1. wurtzite GaN (P63mc): LDA shear modulus (VRH average) 113.3 GPa, Young's modulus E in the Hill approximation 286.8 GPa, C11 367.2 GPa, C12 139.1 GPa, C13 101.5 GPa; vs experiment: shear modulus 121 GPa (wurtzite, single crystal, indentation), Young's modulus 323 GPa (single crystal, 298 K), C11 390 GPa (single crystal, 300 K), C12 145 GPa (single crystal, 300 K), C13 106 GPa (wurtzite)
2. MoSSe (P6_3mc), +0.8% uniaxial strain parallel to [1-100]: PET-OMat-S+D3(BJ) (machine-learned potential) (remark: without LO-TO splitting) ω_max(Γ) 438 1/cm; vs experiment: MoSSe (Janus 2H-type monolayer, P3m1): highest zone-centre phonon 444 cm⁻¹ (monolayer, 10 K, Raman)
3. Al4Ni12Mg13 (I-43m): GGA-PBE formation energy per atom -0.11 eV per atom
4. MgHfY2 (Pmm2), at 8 GPa: GGA-PBEsol V/N 22.9 Å³/atom
5. In4S5Se (C2): r²SCAN+D4 calculated bandgap energy 0.56 eV
6. cubic SrF2 (Fm-3m), -1.6% biaxial strain in the (110) plane: GGA-PBEsol V/N 15.7 Å³/atom; vs experiment: unstrained SrF2 (Fm-3m): volume 16.26 Å³/atom (diffraction)
7. In2Mg2O5 (P6_3/mmc), +2% (11-20) biaxial strain, out-of-plane dimension fixed: r²SCAN average distance from each atom to its closest neighbor 2.045 Å, shortest bond length from In to its first coordination sphere 2.009 Å, longest In–X distance (X = first-shell neighbor) 2.295 Å
8. NiSi2 (Fm-3m): RPBE (remark: without LO-TO splitting) ω_max(Γ) 309 1/cm
9. GaInP2 (P3m1), at 6 GPa: vdW-DF2 calculated bandgap energy 0.40 eV; vs experiment: GaInP2 (phase not stated) at ambient pressure: band gap 1.8 eV
10. Ru2SrBaO6 (Amm2), biaxial ε∥ = -1.5%, (100) plane: GGA-PBE longest O–X distance (X = first-shell neighbor) 2.055 Å, strain perpendicular to the (100) plane 0.919 %
11. lanthanum scandium oxide (P2/m): GGA-PBE formation energy per atom -3.30 eV per atom
12. Ge2HfZrO6 (I4mm), at 6 GPa: PET-MAD-S 1.6 (machine-learned potential) V/N 13.3 Å³/atom
13. SbB2N3 (Cm): LDA (remark: doubtful: it relaxed to a cell whose proportions differ from the given one's by over 8%) formation energy per atom -0.57 eV per atom
14. PbLi2SiO4 (P3_121): GGA-PBEsol electron effective mass 0.93 mₑ
15. CdAs2 (I4122): HSE06@PBE calculated minimum direct band gap 1.417 eV
16. ScSi2NbO8 (I-4m2), biaxial ε∥ = +2.4%, (001) plane: GGA-PBE strain perpendicular to the (001) plane -1.379 %
17. BaLaCo2O6 (P4/mmm), -1% biaxial strain in the (001) plane: GGA-PBEsol V/N 11.1 Å³/atom
18. Sn2Mn3V3 (Amm2), biaxial ε∥ = -0.8%, (001) plane: SevenNet-l3i5 (machine-learned potential) V/N 14.4 Å³/atom
19. WTaS4 (P-6m2): GGA-PBE N(E) within ~0.2 eV of EF 0.389 states/eV per atom
20. SnSi5 (P3m1): GGA-PBEsol shear modulus (VRH average) 46.46 GPa, Young's modulus E in the Hill approximation 116.6 GPa, C11 142.6 GPa, C12 51.02 GPa, C13 39.35 GPa, C33 167.6 GPa
21. SiGe (Imm2): GGA-PBEsol bulk modulus 81 GPa
22. Al2MgCGe (P3m1), under uniaxial strain of +2.4% in the [0001] direction, other dimensions fixed: LDA N(E) within ~0.2 eV of EF 0.204 states/eV per atom, strain energy 3.414 meV/atom, axial stress under uniaxial loading (tensile positive) 2.532 GPa
23. HfZrO4 (I-4m2), +3% shear strain between [110] and [001]: vdW-DF-cx strain energy 0.847 meV/atom, τ_shear 0.642 GPa
24. AlInNAs (Pmm2): r²SCAN V/N 18.2 Å³/atom